First-principles data

formula & symmetry & system & experimental value & functional & result \\
\hline
rutile tin dioxide & - & -0.8% uniaxial strain along [110] & unstrained SnO2 (P42/mnm): band gap = 3.5 eV (approximate) & HISS & calculated smallest direct gap 4.445 eV; energy difference ΔE with respect to the unstrained lattice 0.913 meV/atom; applied uniaxial stress (σ > 0 for tension) -3.303 GPa \\
C6H15N3O7 & P21 & at 0.5 GPa & - & LDA & calculated smallest direct gap 3.498 eV \\
yttrium tantalate & P-4m2 & at 2.5 GPa & YTaO4 (C2/c) at ambient pressure: band gap = 5.0 eV (transmittance) & HSE06@PBE & calculated smallest direct gap 4.784 eV \\
Cu2GaAsSe4 & I-4 & - & - & r2SCAN & calculated smallest direct gap 0.899 eV \\